Compound, Space group, Case, experiment, Method, Volume [Å³/atom]
SrAu3Al2, P6/mmm, -, -, HSE06, 20
Au4Ge, I4/m, -, -, r2SCAN+SOC, 17
rhombohedral RuNiGe2Si2, "R-3m, #166", -, -, r2SCAN, 15
monoclinic La2ScAlO6, "C2/m, #12", -, -, vdW-DF2, 13
rhombohedral Pb3CdTe4, "R-3m, #166", +2.4% (0001) biaxial strain, -, r2SCAN, 34
hexagonal Cs4RbKAs2, "P-6m2, #187", -, -, r2SCAN, 46
hexagonal TiNi3Ge2, "P6_3/mmc, #194", -1.6% [0001] uniaxial strain, -, r2SCAN, 12
gamma-FeSi2, -, -, FeSi2 (P4/mmm): volume = 12.88 Å³/atom (diffraction), SCAN, 13
trigonal Sr3Sc2HfO9, "P-3m1, #164", -, -, r2SCAN, 14
rhombohedral TlInB2O6, "R-3, #148", -1% (11-20) biaxial strain, -, PET-OMAD-S (machine-learned potential), 11
tetragonal Y2AgZn4Ga3, "P-4m2, #115", -, -, r2SCAN, 18
orthorhombic In7Pb5, "Pmm2, #25", -, -, PET-MAD-S 1.6 (machine-learned potential), 28
trigonal Pb3Cu2Zn2P4, "P-3m1, #164", -, -, r2SCAN, 20
wurtzite AlP, "P6_3mc, #186", -, -, CHGNet 0.3.0 (machine-learned potential), 21
monoclinic C6H5N3OS, "P2_1, #4", at a pressure of 2 GPa, C6H5N3OS (P21) at ambient pressure: volume = 10.86 Å³/atom (diffraction), PET-MAD-S 1.6+D3(BJ) (machine-learned potential), 9
monoclinic Ca2SnN2, "C2/m, #12", -, -, PBEsol, 16